Calculated properties

Formula	Symmetry	Theory	Average volume per atom [Å^3/atom]	expt.
Gd1 Hg6 Sn1	Fm3̄m, #225	r²SCAN	24.9	-
Fe1 K1 O2	R3, #146	r²SCAN+U	18.2	Fe1 K1 O2 (Pbca): volume = 15.55 Å³/atom (diffraction)
Gd2PtTl	P4/mmm	r²SCAN	25.4	-
EuPdSb	Pnma	r²SCAN	23.8	-
Br1 O1 Sc1	Pmmn, #59	GGA-PBE	23.2	volume = 20.36 Å³/atom (293 K, diffraction)
Fe4 Li5 O9	P1, #1	r²SCAN+U	10.9	-
zincblende CuI	-	HSE06+D3	26.5	volume = 29.08 Å³/atom (diffraction)
K1 La1 Se2	R3̄m, #166	GGA-PBE	32.9	-
Al1 B1 Mg1 O4	I4̄, #82	r²SCAN	10.1	Al1 B1 Mg1 O4 (Pnma): volume = 8.66 Å³/atom (diffraction)
Be2 Rh2 U1	P4/nmm, #129	r²SCAN	14.7	-
Cu3 Sb4 Y3	I4̄3d, #220	GGA-PBE	22.1	-
Ba2 O8 Sr1 V2	R3m, #160	r²SCAN+rVV10	15.0	-
Cl2 Hg1	P3̄m1, #164	rev-vdW-DF2	25.8	Cl2 Hg1 (Pnma): volume = 27.37 Å³/atom (diffraction)
B2 Ni2 Ti1 W1	Pmn2₁, #31	r²SCAN	10.2	-
BaY2O4	Cmcm	GGA-PBE	16.1	-
F7 Ir1 Rb1	P312, #149	r²SCAN	16.5	-